First-principles data

[r2SCANh] B2S2O9 in C2, (001) biaxial strain, ε = +1%: calculated band gap E_g = 8.88 eV
[PBEsol+DMFT] Sc2Co9Ga in P4/mmm: largest paramagnetic-state d-shell local moment at long times = 0.972 μ_B, largest instantaneous d-electron local moment = 1.631 μ_B, mass enhancement factor = 2.168
[DFT (PBEsol)] RhPtAl2 in P4/mmm: Debye temperature from elastic constants = 401.8 K
[PET-OMat-S (machine-learned potential)] ZrPdNiAl in P-6m2: heat of formation = -0.72 eV per atom
[vdW-DF] Hf2Nb3MoN6 in Amm2, (001) biaxial strain, ε = -3%: calculated band gap E_g = 0.00 eV
[DFT (r2SCAN)] BaYMn4P4 in P4/mmm, pressurized to 3 GPa (remark: doubtful): cell volume per atom = 16.2 A^3/atom
[r2SCAN50] chalcopyrite AgGaSe2, +2.25% shear deformation between [001] and [110]: calculated E_g (direct) = 3.875 eV, median photon energy hν for optical transitions = 8.470 eV [expt.: unstrained AgGaSe2 (chalcopyrite, I-42d): band gap 1.8 eV (298 K, direct)]
[DFT (r2SCAN)] Rh4NiCu5 in P3m1, at the lattice parameters of Co4NiCu5: density of states within about 0.2 eV of the Fermi energy = 0.740 states/eV per atom, spin polarization around the Fermi energy = -8.61 %, largest on-site spin moment = 0.726 μ_B
[r2SCAN+D3(BJ)] ordered Cs2Rb2Zn0.5Hg0.5Bi2 in C2/m: cell volume per atom = 52.8 A^3/atom
[SCAN0] Ba2OTe in P4/nmm, -3% biaxial strain in the (001) plane, other dimensions held: calculated E_g (direct) = 3.437 eV, median photon energy hν for optical transitions = 7.571 eV [expt.: Ba2OTe (P4/nmm): optical gap 2.93 eV (for light polarised perpendicular to c, at an unstated temperature, by optical absorption, on a thin flake of a single crystal)]
[r2SCAN+rVV10] C7H16F3NO3S in P-1, pressurized to 2 GPa (remark: doubtful): hole conductivity effective mass (directional harmonic mean) = 7.655 m_0
[DFT (r2SCAN)] SrMoPO2 in P4/mmm, pressurized to 4 GPa: cell parameter a = 4.005 Å, c = 4.759 Å, density ρ = 5.364 g/cm³, mean distance to the closest neighbouring atom = 2.244 Å, shortest bond length from Sr to its first coordination sphere = 2.832 Å, first-shell Sr bond distance (max.) = 3.110 Å
[DFT (PBEsol)] GaMnIr2 in P4/mmm: C12 = 139.0 GPa, C13 = 223.9 GPa, C33 = 322.7 GPa, C44 = 149.9 GPa, largest on-site spin moment = 3.366 μ_B, isotropic Poisson ratio (VRH) = 0.347
[DFT (LDA)] ordered W0.5Mo2.5Al in P-4m2 (remark: doubtful: it includes the strain energy of another functional's geometry): heat of formation = -0.22 eV per atom
[hybrid DFT (HSE06)] RbFeF6 in R-3m: calculated band gap E_g = 3.63 eV
[PET-OMat-S (machine-learned potential)] ZrSi2 in P6422: C44 = 63.18 GPa, isotropic Poisson ratio (VRH) = 0.237, polycrystalline longitudinal elastic wave velocity v_l = 6.769 km/s, transverse acoustic velocity v_T in polycrystalline form = 3.976 km/s, Debye temperature from elastic constants = 512.5 K [expt.: ZrSi2 (Cmcm): Poisson's ratio 0.22, Debye temperature 678 K]